Computed values

| Compound | Space group | Case | Theory | Remark | Result | observed |
|---|---|---|---|---|---|---|
| Si6Ti2V | C222 | - | LDA | - | density of states within about 0.2 eV of the Fermi level 0.351 states/eV per atom | - |
| scheelite-type lutetium vanadate | I41/a | - | r2SCAN+D3(BJ)-ATM | - | volume 11.2 Å³ per atom | LuVO4 (I41/amd): volume 12.80 Å³/atom (298 K, diffraction) |
| InBPSb | R3m | - | r2SCAN | - | mean electron mass 0.32 electron masses | - |
| AsCuNa2S4 | I-42m | - | MACE-MPA-0 (machine-learned potential) | - | lowest optical phonon at the zone centre (negative if imaginary) 75.49 cm⁻¹ | - |
| Cu2O | Pn-3m | -1.5% uniaxial strain along [110] | B3LYP | - | calculated smallest direct gap 2.483 eV | unstrained Cu2O (cuprite, Pn-3m): band gap 2.17 eV |
| BeZn3S2Te2 | Amm2 | - | r2SCAN | - | mean electron mass 0.23 electron masses | - |
| Al2AuYZn | I4mm | - | LDA | - | density of states within about 0.2 eV of the Fermi level 0.395 states/eV per atom | - |
| Ag2F7NaTi | Cm | - | DD-RSH-CAM | - | calculated band gap 6.65 eV | - |
| Ba2H6Zn | P-3m1 | - | r2SCAN+D4 | - | volume 13.1 Å³ per atom | - |
| Br2HY | P63/mmc | - | vdW-DF-C09 | without LO-TO splitting | top optical phonon 1174 cm⁻¹ | - |
| ordered SrS0.25Se0.75 | Cmmm | - | TASK | - | hole mass (harmonic mean over directions) 0.588 m_e | - |
| MnGa4 | Pnnm | - | PBEsol | not the ground state; without LO-TO splitting | top optical phonon 262 cm⁻¹ | - |
| HfMo3N4 | Pm-3m | - | r2SCAN+D3(BJ) | - | energy of formation -0.63 eV per atom | - |
| NaO2Ta | P63/mmc | - | PBEsol | - | static permittivity 10.5 | - |
| In7AlP8 | R3m | - | PBEsol | - | transverse speed of sound in a polycrystal 2.720 km/s; elastic Debye temperature 310.1 K | - |
| ordered Cs0.5Rb0.5LiZnO2 | C222 | ε_[001] = +2%, uniaxial | r2SCAN | - | calculated smallest direct gap 3.015 eV | - |